DFT results

| Compound | Symmetry | Case | Method | Remark | Result | measured |
|---|---|---|---|---|---|---|
| IrP2O6 | C2/c | - | r²SCAN+rVV10 | - | net spin moment 0.00 μB per atom | - |
| GeSiAs | C2/m | - | r²SCAN+rVV10, with faces that a learned potential relaxed and DFT didn't | - | formation energy of a 5 nm nanoparticle from MLIP-relaxed slabs (no DFT relaxation) 0.144 eV atom⁻¹ | - |
| CuReO₄ | I4̄ | - | r2SCAN meta-GGA | - | bulk modulus B 2 GPa | CuReO4 (I41cd): bulk modulus = 26 GPa (295 K, synchrotron X-ray diffraction in a diamond anvil cell with helium) |
| Hf₃Zr₃Mo₄N₆S₈Br₄F₂ | R3 | - | HSE06 hybrid DFT | - | theoretical smallest direct band-gap energy Eg,dir 2.27 eV | - |
| LiAgAlBS4 | I-4 | P on S's site | the study of a defect (r²SCAN, along one configuration coordinate) | - | room-temperature linewidth of the acceptor emission band 0.35 eV; defect Huang-Rhys factor S 6.4 | - |
| hollandite TiO₂ | - | - | r2SCAN meta-GGA | - | self-trapping energy EST for electrons 0.25 eV; separation between the self-trapped electron level and the bottom of the conduction band 0.91 eV; depth of the self-trapped electron level on Ti 0.91 eV | - |
| NbCr₂C₂ | Cmcm | - | r2SCAN meta-GGA | - | atomic volume 11.0 Å^3/atom | - |
| Eu₄ZrN₄ | R3̄m | interstitial H atom (Hᵢ) | r2SCAN meta-GGA | - | binding energy for single-H insertion 0.64 eV; lattice volume expansion due to a single hydrogen interstitial -9.2 Å^3; H-induced change in net cell magnetic moment (one atom added) 0.00 μ_B | - |
| BaCo₂Si₂ | P2₁/c | - | r2SCAN meta-GGA | - | current spin polarisation (positive for majority spin) 0.00 %; lowest Drude plasma frequency in any crystal direction 1.40 eV; maximum directional plasma frequency ωp,max 2.78 eV; resistivity × mean free path (ρλ) 31.9 10⁻¹⁶ Ω m²; resistivity × electron MFP, best axis 17.3 10⁻¹⁶ Ω m²; (ρλ)_max (worst axis) 63.0 10⁻¹⁶ Ω m² | - |
| RaPdSi | P213 | (111) surface | DFT (PBEsol) | - | surface energy per unit area 0.98 J m⁻² | - |
| TaReO₆(2 1 1̄) slab | Pc | - | r2SCAN meta-GGA | may be polar | surface energy per unit area 0.56 J m⁻² | - |
| TaMo₄Si(0 0 1) slab | P4₂/mmc | - | r2SCAN meta-GGA | - | surface energy per unit area 2.51 J m⁻² | - |